Computed values

Q: What does r2SCAN+D3(BJ) give for a sheet of Ni₂AsSe₂?
A: The DOS within ~0.2 eV of E_F is 0.451 states/eV per atom.

Task: estimate the r²SCAN result for L12 PtNi3 (Pm-3m).
Answer: formation energy per atom -0.09 eV atom⁻¹

Q: What does GGA-PBEsol give for A15 Mo₃Pt (Pm3̄n)?
A: The volume per atom is 15.2 Å^3/atom.
When it is measured, the volume is 15.50 Å³/atom (diffraction).

Q: What does HSE12s give for CaCoRuSiGe (P4mm) (1 + 1 superlattice)?
A: The DOS within ~0.4 eV of E_F is 0.372 states/eV per atom.

Task: estimate the PET-OMat-S (machine-learned potential) result for Fe₄Co₂SiGe (P4̄m2) (1 + 1 superlattice).
Answer: bulk modulus K 216 GPa

Q: What does r²SCAN give for Zr₂Mn₂Zn₆CuHg (R3m) (1 + 1 superlattice)?
A: The volume per atom is 15.6 Å^3/atom.

Q: What does r²SCAN give for TiNbPt2Si2 (P21/c) (2 + 2 superlattice) (remark: doubtful: the average over energy may be far from the value at the Fermi level itself, and can even change the other way)?
A: The DOS within ~0.4 eV of E_F is 0.507 states/eV per atom.

Q: What does GGA-PBEsol give for MnFeCoGa (I4̄m2) (3 + 3 superlattice) (remark: doubtful)?
A: The magnetic moment per atom is 0.80 μ_B/atom.
When MnFeCoGa (F-43m) is measured, the saturation moment per atom is 0.8025 μB (5 K, SQUID magnetometry).

Q: What does MACE-MPA-0 (machine-learned potential) give for TaNi₄Zn (F4̄3m)?
A: The formation energy per atom is -0.24 eV atom⁻¹.

Task: estimate the LDA result for Sc₃InSe₃S₃ (R3) (1 + 1 superlattice) (remark: doubtful: it includes the strain energy of another functional's geometry).
Answer: formation energy per atom -1.51 eV atom⁻¹

Q: What does r²SCAN give for TiNbC (P3m1) (1 + 1 superlattice)?
A: The DOS within ~0.4 eV of E_F is 0.745 states/eV per atom.

Q: What does MACE-MPA-0 (machine-learned potential) give for TaIrP (Pnma)?
A: The volume per atom is 14.5 Å^3/atom.

Q: What does GGA-PBEsol give for MnVFeSi (Pmm2) (2 + 2 superlattice) (remark: doubtful)?
A: The volume per atom is 11.4 Å^3/atom.

Task: estimate the HSE result for B1 ZnS.
Answer: computed band gap 0.72 eV
Experimentally, ZnS (zincblende, F-43m) has a band gap of 3.68 eV (300 K).

Q: What does LDA give for TaSi (Pnma) (remark: doubtful: it includes the strain energy of another functional's geometry)?
A: The formation energy per atom is -0.46 eV atom⁻¹.

Task: estimate the GGA-PBEsol result for D022 NbPd₃.
Answer: formation energy per atom -0.47 eV atom⁻¹

Task: estimate the PET-OMAD-S (machine-learned potential) result for WPd₂Cd (R3̄m).
Answer: bulk modulus K 177 GPa

Q: What does MACE-MPA-0 (machine-learned potential) give for Sr₃CaCu₂Sb₂ (P4̄m2)?
A: The volume per atom is 29.3 Å^3/atom.

Q: What does r²SCAN give for a sheet of Mn2Ga2Se5 (two layers, parallel, Se over Se)?
A: The magnetic moment per atom is 1.11 μ_B/atom.

Q: What does PET-OMat-S (machine-learned potential) give for TaNbFe₂Ni₄ (P4/mmm) (1 + 1 superlattice)?
A: The C44 is 132.5 GPa, the polycrystalline Poisson's ratio ν (Hill average) is 0.268, the longitudinal acoustic velocity (polycrystalline average) is 5.508 km s⁻¹, the transverse wave speed c_T in a polycrystalline solid is 3.103 km s⁻¹ and the θ_D^el is 444.7 K.

Q: What does GGA-PBEsol give for TaAu4Ag (P4/mmm)?
A: The DOS within ~0.4 eV of E_F is 0.430 states/eV per atom.

Q: What does PET-OMat-S (machine-learned potential) give for La₂Pd₂Cu (Cmmm)?
A: The highest zone-center phonon frequency of the computed cell is 156.9 cm⁻¹.

Task: estimate the HSEsol result for Ag₂Ga (Cmcm).
Answer: volume per atom 16.5 Å^3/atom

Task: estimate the GGA-PBEsol result for Rb2CuAuC4 (P4/mmm) (2 + 2 superlattice) (remark: doubtful: differences from other cells or methods may come from unequal k-meshes, smearings or other settings).
Answer: R at 589 nm 23.72 %, real part of the complex refractive index at 589 nm 2.821 and extinction coefficient at 589 nm 0.438

Q: What does r2SCAN+D3(BJ) give for a sheet of NbS₂H?
A: The formation energy per atom is -0.98 eV atom⁻¹.

Q: What does PET-MAD-S 1.6 (machine-learned potential) give for Hf₄GaGe (P4/nbm) (1 + 1 superlattice)?
A: The bulk modulus K is 111 GPa.

Task: estimate the SevenNet-l3i5 (machine-learned potential) result for Ru2P2SeS (P-1) (4 + 4 superlattice).
Answer: volume per atom 16.0 Å^3/atom

Q: What does r²SCAN give for LaAuO₂ (P6₃/mmc)?
A: The volume per atom is 19.4 Å^3/atom.

Task: estimate the rev-vdW-DF2 result for PNBrCl (Cm) (1 + 1 superlattice).
Answer: harmonic mean of the directional hole effective masses 2.000 mₑ

Task: estimate the GGA-PBEsol result for Zn2GaMg (C2/m).
Answer: DOS within ~0.4 eV of E_F 0.321 states/eV per atom, VRH shear modulus G 16.04 GPa, E_VRH 44.34 GPa, highest zone-center phonon frequency of the computed cell 276.4 cm⁻¹, polycrystalline Poisson's ratio ν (Hill average) 0.382 and longitudinal acoustic velocity (polycrystalline average) 3.841 km s⁻¹

Q: What does PET-OMat-S (machine-learned potential) give for WAl₅ (P6₃22)?
A: The formation energy per atom is -0.15 eV atom⁻¹.

Task: estimate the rSCAN result for AlSe (Fm3̄m).
Answer: DOS within ~0.4 eV of E_F 0.389 states/eV per atom